Simulation summary

[r2SCAN] trigonal Co₂Al₂Si [P3̄m1]: cell volume per atom = 12.7 Å^3/atom
[r2SCAN] monoclinic NbWCN [Pm], biaxially strained by -1.5% in the (001) plane: cell volume per atom = 12.6 Å^3/atom
[r²SCAN+SOC] hexagonal SrCuSn [P6₃/mmc]: cell volume per atom = 27.2 Å^3/atom
[r2SCAN] orthorhombic Li₂SiSe₃ [Cmc2₁]: reciprocal of the direction-averaged inverse hole effective mass = 1.119 mₑ, median photon energy of the optical transitions = 6.519 eV
[r2SCAN] SrCrO2 [P4/mmm]: net spin moment = 0.00 μB per atom
[r2SCAN] L12 Ni₃Ge, under 9 GPa: D(E) averaged from about 0.4 eV below to about 0.4 eV above EF = 0.601 states/eV per atom
[MS0] cubic HfZrPtCo [F4̄3m]: enthalpy of formation = -0.80 eV per atom
[GFN1-xTB (tight binding)] orthorhombic ordered AlP₀.₈₇₅As₀.₁₂₅ [Fmm2]: softest optical mode frequency at q = 0 (negative if unstable) = 91.71 1/cm
[rev-vdW-DF2] β-SnS, uniaxial strain ε = -0.8% along [010]: cell volume per atom = 24.0 Å^3/atom [experiment: unstrained SnS (Pnma): volume = 24.31 Å³/atom (diffraction)]
[PET-MAD-S 1.6 (machine-learned potential)] tetragonal Au₂CuSb [P4/mmm] (remark: without LO-TO splitting): highest Γ-point phonon frequency = 163 1/cm
[HSE06] tetragonal Ni₈Al [I4/mmm] (remark: doubtful): cell volume per atom = 11.3 Å^3/atom
[MS-PBEl] triclinic CaEuMg₄Cu₄ [P1̄]: D(E) averaged from about 0.2 eV below to about 0.2 eV above EF = 0.747 states/eV per atom, spin polarisation of the electronic states near the Fermi level = 39.67 %, highest spin magnetic moment among all atomic sites = 6.574 Bohr magnetons